| Compound | Symmetry | Method | Calculated bandgap [eV] | lab value |
|---|---|---|---|---|
| Ti4K2O9 | C2/m | HSE06 | 4.8 | band gap 3.54 eV (optical absorption edge) |
| Zn5Ni3 | Cmmm | r²SCAN | 0.0 | - |
| V4Li2O11 | C2 | r2SCAN+D4 | 1.4 | - |
| ScLi5O4 | Pbca | HSE06 | 6.2 | - |
| stannite Cu2ZnSiTe4 | I-42m | r2SCAN+rVV10 | 0.5 | band gap 1.47 eV (stannite, 300 K, direct) |
| delafossite AgInO2 | R-3m | r2SCAN+rVV10 | 0.7 | band gap 2.0 eV |
| Ni6O7 | P1 | HSE06 | 1.7 | - |
| K2Ta4O11 | R-3c | r2SCANh | 4.7 | - |
| MoCu2O5 | C2/m | HSE06 | 3.1 | - |
| Zn2Rb2O3 | C2/m | DD-r2SCANH with spin-orbit coupling | 4.4 | - |
| HgRh4Y3 | R-3m | PBEsol | 0.0 | - |
| Cd2SrO3 | Cmcm | DD-r2SCANH with spin-orbit coupling | 2.8 | - |